Computed values

Crystal & Symmetry & Case & experiment & Method & Mean atomic volume [Å³/atom] \\
\hline
LaPt$_2$Zn$_3$ & P6/mmm, No. 191 & - & - & r2SCAN & 18 \\
VNbCo$_6$ & P$\bar{6}$m2, No. 187 & - & - & PET-OMat-S (machine-learned potential) & 12 \\
Al$_8$N$_2$P$_4$SbAs & Amm2, No. 38 & -0.75% strain applied along the [001] axis & - & r2SCAN & 18 \\
Nb$_4$W$_2$RuCu & R$\bar{3}$m, No. 166 & - & - & SevenNet-0 (machine-learned potential) & 16 \\
Hf$_3$PtSe$_8$ & P1, No. 1 & -2% (001) biaxial strain & - & SevenNet-l3i5+D3(BJ) (machine-learned potential) & 22 \\
Ti$_4$WCu$_3$ & P4/mmm, No. 123 & - & - & EAM (force field) & 15 \\
KScSSe & R3m, No. 160 & - & - & r2SCAN & 25 \\
MgZr$_3$Ir$_2$NiIn$_2$ & Amm2, No. 38 & - & - & r²SCAN+rVV10 & 18 \\
YSc$_2$In$_2$N$_5$ & Immm, No. 71 & - & - & r2SCAN & 13 \\
Fe$_5$Sn & Cmmm, No. 65 & - & - & PBEsol & 12 \\
BaLa$_2$MnS$_5$ & I4/mcm, No. 140 & magnetic ordering: ferromagnetic & BaLa2MnS5 (I4/mcm): volume = 24.61 Å³/atom (diffraction) & PBEsol & 23 \\
WPt$_5$ & P4/mmm, No. 123 & at p = 10 GPa & - & r2SCAN & 15 \\
PbTi$_4$O$_9$ & C2, No. 5 & - & - & SG4 & 13 \\
C7H4Br2O & P21/m & - & volume = 12.96 Å³/atom (123 K, diffraction) & rVV10 & 13 \\
tetragonal SrCuO$_2$ & - & at p = 8 GPa & - & HSE12s+SOC & 12 \\
FeCoNi$_2$ & I4/mmm, No. 139 & - & - & EAM (force field) & 11 \\
AgCN & R3m & +1% biaxial strain in the (11-20) plane & - & HSE06+D3 & 20 \\
LaAgTiO$_4$ & P4/nmm, No. 129 & at p = 6 GPa & LaAgTiO4 (P4/nmm) at ambient pressure: volume = 13.31 Å³/atom (diffraction) & r2SCAN & 13 \\
CrAu$_7$ & P4/mmm, No. 123 & - & - & r2SCAN & 17 \\
YAgSSe & P21 & - & - & AM05 & 22 \\
Al$_6$Te$_2$Se$_3$S & P3m1, No. 156 & - & - & r²SCAN+D3(BJ) & 26 \\
Hf$_2$TaSnS$_8$ & P3m1, No. 156 & - & - & rVV10 & 22 \\
V3Ta2Al & P4/mmm & - & - & TM & 15 \\
KVSe$_2$O$_8$ & C2/m, No. 12 & - & - & SevenNet-l3i5 (machine-learned potential) & 16 \\
Ga8Te5Se3 & Pm & Pm order with 36% unlike pairs & - & PET-OMat-S+D3(BJ) (machine-learned potential) & 28 \\
Ag2HgSnSe4 & Pmn21 & - & volume = 27.13 Å³/atom (diffraction) & PET-OMAD-S+D3(BJ) (machine-learned potential) & 26 \\
BaFeSeO6 & P312 & - & - & PBEsol & 13 \\
Nb$_3$Ru$_2$Mo$_2$ & R$\bar{3}$m, No. 166 & - & - & r²SCAN+SOC & 16 \\
CuCo$_4$NiGa$_2$ & R$\bar{3}$m, No. 166 & - & - & PBEsol & 11 \\
Cd4OS3 & Pmn21 & +3% uniaxial strain along [100] & - & r2SCAN & 23 \\
rock-salt GeTe & - & - & volume = 27.16 Å³/atom (diffraction) & r2SCAN & 27 \\
Hf$_4$CN$_3$ & C2/c, No. 15 & - & - & PBEsol & 12 \\